- Cs₄PtAu₃ (space group P3̄m1): r2SCAN+rVV10 E_form -0.27 eV per atom
- Mo2P3 (space group P-6m2): GGA-PBEsol fully quasi-harmonic average linear thermal expansivity at 300 K using the PBEsol functional 4.5 ×10⁻⁶ K⁻¹, PBEsol thermal expansion mode cancellation ratio −α_neg/α_pos at 300 K 1 %
- LaAlGe (space group I4₁md): r²SCAN volumetric mass density 5.61 g/cc, energy relative to competing phases -66 meV per atom, E_coh per atom 4.61 eV per atom, D(EF) 0.11 per eV per atom
- Ac₄AsSe₃ (space group Pm3̄m): GGA-PBEsol volumetric mass density 8.26 g/cc, D(EF) 0.43 per eV per atom
- BaTiS₃ (space group Pnma): r²SCAN volumetric mass density 4.17 g/cc, energy relative to competing phases 54 meV per atom, E_coh per atom 5.01 eV per atom
- NaLiHg₂Bi₂ (space group P3̄m1): r²SCAN volumetric mass density 8.54 g/cc, E_coh per atom 1.57 eV per atom, D(EF) 0.163 per eV per atom
- InRhS₂ (space group R3m): GGA-PBE net magnetic moment μ 0.00 μB/atom
- NaPd₂Sb (space group Fm3̄m): PBEsol with the coupling to phonons Sommerfeld coefficient 6.94 mJ/(mol K²)
- MoGe (space group P213): r²SCAN E_form -0.07 eV per atom
- Tl2Bi2TeSe3 (space group R3m): r2SCAN, of the electrons alone refractive index n 4.150, birefringence 0.218
- wurtzite MgS: r2SCAN+rVV10 (remark: without LO-TO splitting) top zone-centre optical mode 344 cm^-1 [lab value: MgS (Fm-3m): highest zone-centre phonon = 240 cm⁻¹ (infrared spectroscopy)]
- CeRuPN (space group P4/nmm): r²SCAN volume 16.4 A^3/atom
- BaCa(CO₃)₂ (space group R3̄): r²SCAN volumetric mass density 3.48 g/cc, energy relative to competing phases 18 meV per atom, E_coh per atom 6.07 eV per atom [lab value: BaCa(CO3)2 (alstonite): density = 3.71 g/cm³]
- K₂Li₃InO₄ (space group P1̄): r²SCAN net magnetic moment μ 0.00 μB/atom
- MgRhH (space group P4/mmm): r²SCAN ρph(300 K) along the most conductive axis 3.29 micro-ohm cm, resistivity anisotropy ρ_max/ρ_min 2.18, phonon-limited resistivity at 77 K from the Ziman formula (r2SCAN) 0.60 micro-ohm cm, r2SCAN relative temperature coefficient of the electron-phonon resistivity, d(ln ρ)/dT, at 300 K 0.429 % per K, Drude mean free time of electrons at 300 K from the r2SCAN functional 27.6 fs, r2SCAN plasma frequency 5.86 eV
- ZnNi(CN)₄ (space group P4/nmm): r²SCAN net magnetic moment μ 0.00 μB/atom
- SrCaPt (space group Pnma): HSE E_form -0.73 eV per atom
- Li5Al3Si2P2 (space group I-4m2): a calculation of effective masses (r2SCAN on HSE06's structure, without spin-orbit coupling) energy separation between the VBM and the opposite-spin valence band edge 0.00 eV, mean m* of the heavier charge carrier (r²SCAN) 0.41 m₀
- Li₂AuSb (space group F4̄3m): r2SCAN+rVV10 net magnetic moment μ 0.00 μB/atom
- BaPtBi (space group P6̄m2): r²SCAN volume 31.4 A^3/atom
- PdPtAl₄ (space group P4/mmm): r²SCAN E_form -0.80 eV per atom
- Sr2ICl3 (space group Pn-3m): r2SCAN+rVV10 E_form -2.57 eV per atom
- NaAlSiS4 (space group I222): r²SCAN volumetric mass density 2.09 g/cc
- LaBiNb₂O₈ (space group C2): G0W0 with spin-orbit coupling computed Eg 4.19 eV
- Sb₂OS₂ (space group P4/nmm): HSE computed Eg 0.49 eV
- K₂CuP (space group Cmcm), gap: own, wavelength: 589, thickness: 500: r2SCAN+rVV10 with independent particles and r2SCAN+rVV10's gap high-frequency dielectric constant ε∞ in the independent-particle approximation 6.68
- CaMgIn (space group P6̄2m): GGA-PBEsol E_form -0.37 eV per atom
- SnGeS₂ (space group Pmn2₁): HSE computed Eg 1.20 eV
- KZnP (space group P63/mmc): r2SCAN+rVV10 with independent particles and HSE06's gap, where absorption reaches 1 per μm optical absorption edge taken at α = 1 μm⁻¹ 1.81 eV
- La₄H₉ (space group P4/mmm), wavelength: 633, thickness: 10: r2SCAN+rVV10 smallest principal value of ħω_p 1.16 eV, energy width ΔE of the transparent range above the lowest plasmon resonance 0.00 eV, reflectivity at 633 nm 31 %, −ε1/ε2 at 633 nm 0.00, CIELAB L* 58, CIE a* 7
- ThTe₅ (space group Cmcm): r2SCAN+rVV10 volume 32.6 A^3/atom
- Ba₂NiO₃ (space group Immm), gap: HSE06, wavelength: 589, thickness: 500: r2SCAN with independent particles and HSE06's gap, at long wavelengths static refractive index in the independent-particle approximation 2.09, zero-frequency birefringence at the independent-particle level 0.091